Computed values

K1 Li1 O2 Zn1 [P3m1, No. 156] was studied in DFT-HSE06, where its calculated smallest direct gap equals 3.356 eV. Within r2SCAN0, Hf2 O8 Si1 Sn1 [Cmmm, No. 65] is found to have a calculated smallest direct gap of 4.819 eV. Ge1 Mg1 O4 Pb1 [Pmc21, No. 26] (on the lattice of CdPbGeO4) was studied in DFT-r2SCAN (remark: doubtful: the gap is so narrow that the bands may be crossed or inverted), where its calculated smallest direct gap equals 0.090 eV. strontium zincate [P4/mmm, No. 123] was studied in DFT-HSE06 (remark: doubtful), where its calculated smallest direct gap equals 1.523 eV. In experiments on SrZnO2 (Pnma), the band gap is 3.95 eV (nanostructure, optical absorption edge).